Simulation summary

the (100) AlPd5Mg2 surface (Pbam) (10.8 Å thick film) was studied in HISS, where its theoretical band gap equals 0.00 eV. Within r²SCAN, Nb3TaRu4C6 (P1) is found to have a theoretical band gap of 0.00 eV. LuYO3 (Pnma) was studied in DFT-LDA, where its theoretical band gap equals 4.23 eV. Within r²SCAN, the (10-10) WV2 surface (P-3m1) (7.3 Å thick film) is found to have a theoretical band gap of 0.00 eV. When Mo2Se3Te (alloy, P63/mmc) is measured, the optical gap is 1.42 eV (1 layer, photoluminescence peak). A sheet of Mo2Se3Te (Pm) (3 layers) was studied in rMS-RPBEl, where its theoretical band gap equals 0.00 eV. Within optB86b-vdW, the (110) full-Heusler AuBa2Sb surface (14.3 Å thick film) is found to have a theoretical band gap of 0.51 eV. Mn3VTa2 (P63/mmc) was studied in PBEsol+DMFT, where its theoretical band gap equals 0.00 eV. the (100) BiSn2Ag surface (P21/m) (7.9 Å thick film) was studied in HSE, where its theoretical band gap equals 0.00 eV.